Calculated properties

rev-vdW-DF2 gives orthorhombic Ga$_2$NCl [Pmn2$_1$] a volume per atom of 17.8 Å^3/atom.
PBE+rVV10L gives orthorhombic ordered Hf$_{0.5}$Ti$_{0.5}$VO$_4$ [Imm2] (+1.6% biaxial strain in the (001) plane) a total magnetic moment per atom of 0.17 μB/atom.
MACE-MPA-0+D3(BJ) (machine-learned potential) predicts that trigonal In$_2$AlSb$_3$ [P3m1] has a min. optical phonon freq. at Γ (imag. as negative) of 22.37 cm^-1.
PET-MAD-S 1.6 (machine-learned potential) predicts that Al6N5P [P3m1] has a polycrystalline shear modulus in the Voigt-Reuss-Hill approximation of 90.89 GPa, an aggregate Young's modulus Y (VRH) of 230.0 GPa, an elastic constant C$_{11}$ of 274.9 GPa, an elastic constant C$_{12}$ of 103.6 GPa, an elastic constant C$_{13}$ of 97.25 GPa and an elastic constant C$_{33}$ of 328.1 GPa.
GGA-PBE predicts that monoclinic zirconium(IV) oxide [P2$_1$/c] (-0.5% biaxial strain in the (010) plane) has a unit-cell edge length a of 5.166 Å, a b-axis length of 5.267 Å, a unit-cell parameter c of 5.353 Å, a theoretical density of 5.701 g/cm³, a mean nearest-neighbor separation of 2.097 Å and a minimum distance from O to its nearest neighbors of 2.063 Å. Experimentally, ZrO2 (P21/c) has a = 5.151, b = 5.212, c = 5.317 Å (high-resolution neutron powder diffraction, on the paper's own axes). Experimentally, unstrained ZrO2 (baddeleyite, P21/c) has a density of 5.7 g/cm³ (specific gravity).
GGA-PBE gives baddeleyite-type hafnium(IV) oxide (-1.5% biaxial strain in the (100) plane, other dimensions held) an elastic strain energy of 8.847 meV atom⁻¹ and an avg. in-plane stress (+ = tension) of -7.802 GPa.
GW (G₀W₀@PBE) gives cubic aluminium nitride [F$\bar{4}$3m] a calculated direct band gap of 5.569 eV. In experiments on AlN (F-43m), the smallest direct gap is 5.93 eV (film, spectroscopic ellipsometry).
PET-OMat-S+D3(BJ) (machine-learned potential) gives SnSiGe2 [Cm] a volume per atom of 24.8 Å^3/atom.
PET-MAD-S 1.6 (machine-learned potential) gives a sheet of CdCl2 (remark: without LO-TO splitting) a highest-frequency Γ mode without LO–TO splitting of 228 cm^-1.
PET-OMAD-S (machine-learned potential) gives hexagonal niobium monophosphide [P6$_3$/mmc] a Debye temperature from elastic constants of 526.1 K.
HSE03 predicts that tetragonal Hf$_2$TiSiO$_8$ [I$\bar{4}$m2] (+1.2% uniaxial strain along [110]) has a calculated direct band gap of 5.269 eV.
MS2 predicts that tetragonal NbW$_2$Ge$_3$Si$_3$ [I4mm] (remark: doubtful: it includes the strain energy of another functional's geometry) has a formation energy per atom of -0.19 eV per atom.